First-principles data

According to BEEF-vdW, LiYPdPb in No. 216 has a lowest ω_opt(Γ) (< 0 if imaginary) of 90.72 cm⁻¹.

According to PET-OMat-S (machine-learned potential), MgLaZn2Ga in No. 119 has a lowest ω_opt(Γ) (< 0 if imaginary) of 82.55 cm⁻¹.

According to DFT-PBEsol, D019 Fe3Sn in No. 194 (ε_[1-100] = +0.5%, uniaxial) has a lowest ω_opt(Γ) (< 0 if imaginary) of 107.9 cm⁻¹.

According to DFT-PBEsol, ZnGa2O4 in Cmcm has a lowest ω_opt(Γ) (< 0 if imaginary) of -43.94 cm⁻¹, an ε∞ (isotropic average) of 4.856 and an isotropically averaged refractive index n(λ → ∞) of 2.204. When ZnGa2O4 (Fd-3m) is measured, the electronic permittivity is 3.78 (single crystal, infrared ellipsometry). When ZnGa2O4 (spinel, Fd-3m) is measured, the refractive index is 2.074 (single crystal, at 300 nm, ellipsometry).

According to DFT-PBEsol, Y3Sc3AuSi2 in No. 189 has a lowest ω_opt(Γ) (< 0 if imaginary) of 66.90 cm⁻¹.

At the DFT-PBEsol level, Ba2AgSbO6 in No. 87 shows a lowest ω_opt(Γ) (< 0 if imaginary) of 95.44 cm⁻¹.

According to PET-MAD-S 1.6+D3(BJ) (machine-learned potential), Ga7AlAs7Bi in No. 160 (remark: metallic, and in good metals electrons carry most of the heat; the lattice part leaves out scattering by electrons, so may be too high) has a lowest ω_opt(Γ) (< 0 if imaginary) of 27.03 cm⁻¹, an average κL at 300 K of 13.34 W/(m·K), a basal-plane (⊥ c) lattice thermal conductivity at T = 300 K of 16.85 W/(m·K), a κL,c(300 K) of 6.305 W/(m·K) and a mean κ_lat of the monoisotopic crystal at T = 300 K of 13.55 W/(m·K).

According to r2SCAN+D3(BJ), 3R-zinc thioindate ((0001) plane strained biaxially by +1.5%, remaining dimensions unchanged) has a lowest ω_opt(Γ) (< 0 if imaginary) of 34.39 cm⁻¹.

At the DFT-r2SCAN level, PdSi2 in No. 225 (cell parameters taken from NiSi2) shows a lowest ω_opt(Γ) (< 0 if imaginary) of 368.4 cm⁻¹.

At the DFT-HSE06 level, Sr2LaTaO6 in No. 148 (cell parameters taken from Ca2LaTaO6) shows a lowest ω_opt(Γ) (< 0 if imaginary) of 11.38 cm⁻¹.

According to DFT-r2SCAN, Cs2KZrOH5 in No. 107 (ε_[100] = -0.5%, uniaxial) has a lowest ω_opt(Γ) (< 0 if imaginary) of 57.36 cm⁻¹, an ε∞ (isotropic average) of 2.999 and an isotropically averaged refractive index n(λ → ∞) of 1.732.

At the DFT-PBEsol level, La3Bi2Se in No. 71 shows a lowest ω_opt(Γ) (< 0 if imaginary) of 49.44 cm⁻¹.

At the rVV10 level, BiSbSeTe2 in P2/m (-1.5% uniaxial strain along [010]) shows a lowest ω_opt(Γ) (< 0 if imaginary) of 39.10 cm⁻¹.

At the DFT-PBEsol level, MgAgCl3 in No. 148 (biaxially strained by +3% in the (0001) plane) shows a lowest ω_opt(Γ) (< 0 if imaginary) of 24.14 cm⁻¹, an ε∞ (isotropic average) of 3.511, an isotropically averaged refractive index n(λ → ∞) of 1.874 and an optical anisotropy Δn (ne − no) of -0.103.

At the MACE-MPA-0 (machine-learned potential) level, ordered Ba0.25Ca0.75Se in No. 194 shows a lowest ω_opt(Γ) (< 0 if imaginary) of 30.00 cm⁻¹.

According to PET-OMat-S (machine-learned potential), Zn3SnS4 in No. 121 has a lowest ω_opt(Γ) (< 0 if imaginary) of 18.88 cm⁻¹.